Calculated properties

We ran r2SCANh on CsKNaSb [R3m] and found that its average volume per atom is 38.9 A^3/atom.
When Sn2P2S6 (tin hypothiodiphosphate) [P-1] is calculated with r2SCAN+rVV10, the average volume per atom is 24.2 A^3/atom. In experiments on Sn2P2S6 (P21/c), the volume is 22.66 Å³/atom (diffraction).
When MgSO4 [Cmcm] is calculated with hybrid DFT (HSE06), the average volume per atom is 11.2 A^3/atom. As measured, it has a volume of 10.96 Å³/atom (4 K, diffraction).
We ran r2SCAN+rVV10 on TlPbI3 (thallium lead iodide) [Cmcm] and found that its average volume per atom is 40.6 A^3/atom. Measurements on it find a volume of 40.81 Å³/atom (diffraction).
When MgTiB2H2 [R3m] is calculated with DFT (PBE), the average volume per atom is 8.4 A^3/atom.
We ran DFT (r2SCAN) on Mg15Ni2 [I4/mmm] and found that its average volume per atom is 20.8 A^3/atom.
When KNaHf2O5 [Cmcm] is calculated with r2SCANh, the average volume per atom is 13.6 A^3/atom.
When KInBr2 [R-3m] is calculated with r2SCAN+rVV10, the average volume per atom is 35.4 A^3/atom.
When Ba2Cd2Sb3 [C2/m] is calculated with HSEsol, the average volume per atom is 33.0 A^3/atom. In the lab, Ba2Cd2Sb3 (C2/m) shows a volume of 33.44 Å³/atom (170 K, diffraction).
We ran DFT (r2SCAN) on Rb2AuBr [P4/mmm] and found that its average volume per atom is 35.0 A^3/atom.
When Bi2O3 (bismuth trioxide) [Pnma] is calculated with DFT (r2SCAN), the average volume per atom is 16.6 A^3/atom. In the lab, Bi2O3 (P-421c) shows a volume of 16.88 Å³/atom (diffraction).
When CdMn2Cl6 [P-31m] is calculated with r2SCAN+rVV10, the average volume per atom is 23.3 A^3/atom.
We ran DFT (r2SCAN) on SrCaReC2 [Pnma] and found that its average volume per atom is 19.8 A^3/atom.
When Cs2TiI6 (cesium titanium(IV) iodide) [Fm-3m] is calculated with HSEsol, the average volume per atom is 41.2 A^3/atom.
We ran DFT (PBE) on Li2BaGeSe4 [I-42m] and found that its average volume per atom is 26.3 A^3/atom.
When TlMnCl3 (thallium manganese chloride) [Pnma] is calculated with r2SCAN+U, the average volume per atom is 25.3 A^3/atom.
When Sc2Fe3Co [P63/mmc] is calculated with DFT (PBE), the average volume per atom is 14.1 A^3/atom.
We ran DFT (r2SCAN) on Ra2SrMoO6 [I4/m] and found that its average volume per atom is 16.3 A^3/atom.
We ran DFT (r2SCAN) on Cs4P2O7 [Cm] and found that its average volume per atom is 22.2 A^3/atom.
When LiAl(CN2)2 [R-3m] is calculated with DFT (r2SCAN), the average volume per atom is 9.7 A^3/atom.
When Ce2PtIn8 [P4/mmm] is calculated with DFT (r2SCAN), the average volume per atom is 24.8 A^3/atom.
When W3Te2Se4 [Cmcm] is calculated with r2SCAN+rVV10, the average volume per atom is 22.5 A^3/atom.
We ran DFT (r2SCAN) on GeOS [R-3] and found that its average volume per atom is 20.4 A^3/atom.
When NbRu3B [Pm-3m] is calculated with DFT (PBE), the average volume per atom is 13.5 A^3/atom.